Computed values

Q: What does PBEsol give for LaYNiCu (space group #38)?
A: The energy of formation is -0.3 eV/atom.

Q: What does HSE06 give for chalcopyrite CuGaS<sub>2</sub> ((001) in-plane biaxial strain of -1.5%)?
A: The lowest optical phonon at the zone centre (negative if imaginary) is 81.56 cm⁻¹.

Q: What does PBEsol give for HfZrAuZn (space group P4mm)?
A: The lowest optical phonon at the zone centre (negative if imaginary) is 86.77 cm⁻¹.

Task: estimate the optB88-vdW result for W<sub>3</sub>Te<sub>5</sub>S (space group #8).
Answer: lowest optical phonon at the zone centre (negative if imaginary) 44.18 cm⁻¹

Q: What does OFR2 give for VNb (space group #65)?
A: The volume is 15 Å³/atom.

Task: estimate the PET-OMat-S (machine-learned potential) result for Ti6AgAl (space group P-6m2) (remark: without LO-TO splitting).
Answer: top optical phonon 295 cm-1

Q: What does r²SCAN give for Ag<sub>2</sub>ZnSiS<sub>3</sub>Se (space group #8)?
A: The volume is 22 Å³/atom.

Task: estimate the HSE06 result for LaRu<sub>2</sub>SiAs (space group #107) (remark: doubtful: it includes the strain energy of another functional's geometry).
Answer: energy of formation -1.1 eV/atom

Task: estimate the vdW-DF3-opt2 result for Ti<sub>2</sub>Al (space group #194).
Answer: density of states within about 0.2 eV of the Fermi level 1.141 states/eV per atom

Q: What does PBEsol give for CaCdO2 (space group R-3m)?
A: The lowest optical phonon at the zone centre (negative if imaginary) is 129.2 cm⁻¹, the mean electronic relative permittivity is 4.769, the lattice thermal conductivity across the c axis at 300 K is 8.706 W/(m K), the long-wavelength refractive index (mean over directions) is 2.184 and the birefringence (extraordinary less ordinary index) is -0.047.

Q: What does TASK give for MgSbO<sub>3</sub> (space group #148)?
A: The hole mass (harmonic mean over directions) is 2.030 m_e.

Task: estimate the HSE06 result for Zr<sub>2</sub>Ti<sub>2</sub>PbSb (space group #107).
Answer: volume 21 Å³/atom

Q: What does r²SCAN give for MgSc<sub>2</sub>SiO<sub>6</sub> (space group #148) (remark: doubtful)?
A: The hole mass (harmonic mean over directions) is 2.356 m_e.

Measurements on unstrained Ga2O3 (monoclinic beta, C2/m) find a highest zone-centre phonon of 766.7 cm⁻¹ (single crystal, 300 K, Raman scattering).
Q: What does r²SCAN give for monoclinic Ga<sub>2</sub>O<sub>3</sub> ([100] axis strained uniaxially by -2.4%) (remark: without LO-TO splitting)?
A: The top optical phonon is 763 cm-1.

Task: estimate the HSE06 result for W<sub>2</sub>PtNi (space group #25).
Answer: energy of formation 0.0 eV/atom

Q: What does PBEsol give for La2Ru3Fe (space group R-3m)?
A: The net moment is 0.4 μB/atom.

Q: What does PBEsol give for NiAgIn<sub>4</sub> (space group #123) (pressurized to 3 GPa) (remark: without LO-TO splitting)?
A: The top optical phonon is 205 cm-1.

Task: estimate the MACE-MPA-0+D3(BJ) (machine-learned potential) result for In<sub>2</sub>Ga<sub>2</sub>AlAs<sub>2</sub>P<sub>3</sub> (space group #8).
Answer: volume 23 Å³/atom

Task: estimate the PBEsol result for MgZr3O (space group Pm-3m).
Answer: volume 18 Å³/atom

Task: estimate the r2SCAN+SOC result for MgCaGe<sub>2</sub>P<sub>4</sub> (space group #82).
Answer: volume 23 Å³/atom

Task: estimate the r2SCAN+SOC result for Zr<sub>2</sub>VCrGe<sub>2</sub> (space group #71) (remark: doubtful).
Answer: net moment 0.1 μB/atom

Task: estimate the BLYP result for B4 MgSe (-4.5% biaxial strain in (10-10), no Poisson relaxation).
Answer: lowest optical phonon at the zone centre (negative if imaginary) 66.85 cm⁻¹

Q: What does r²SCAN give for Ga3AlN3Sb (space group R3m) (remark: doubtful)?
A: The density of states within about 0.2 eV of the Fermi level is 0.164 states/eV per atom.

Q: What does r²SCAN give for Mg3Cu2In (space group P4/mmm) (-0.75% biaxial strain in the (001) plane) (remark: doubtful: the k-mesh, or the interpolation on it, may be too coarse; without LO-TO splitting)?
A: The top optical phonon is 264 cm-1.